Simulation summary

According to a Pourbaix diagram (r2SCAN, with tabulated energies of ions and oxides), Co6Ge2Si (#38) (pH: 1) has a thermodynamic driving force for aqueous decomposition at pH 1 and a potential of 0.3 V of 1.85 eV per atom, a fraction of non-O, non-H atoms dissolved or released as gas at pH 1 and 0.3 V of 100 % and a PBR based on oxygen-containing solid products (pH 1, 0.3 V) of 0.0. According to a Pourbaix diagram (r2SCAN, with tabulated energies of ions and oxides), Ti2Rh5Al (Pbam) (pH: 1) has a thermodynamic driving force for aqueous decomposition at pH 1 and a potential of 0.3 V of 1.23 eV per atom, a fraction of non-O, non-H atoms dissolved or released as gas at pH 1 and 0.3 V of 38 % and a PBR based on oxygen-containing solid products (pH 1, 0.3 V) of 0.0.